Crystal & Symmetry & System & Method & Calculated smallest valence-to-conduction band gap at the same k-point [eV] & experiment \\
\hline
Cd6SSe4Te & P3m1 & - & r2SCAN0 & 1.740 & - \\
delafossite AgAlO$_{2}$ & R-3m, #166 & - & DD-RSH-CAM & 5.130 & - \\
Se2 Si1 & I4/mcm, #140 & - & DSH & 3.208 & - \\
N & Cmcm, #63 & -1.5% axial strain in the [010] direction & B1WC & 9.142 & N2 (Pa-3): optical gap = 8.5 eV (film, 6 K, VUV absorption) \\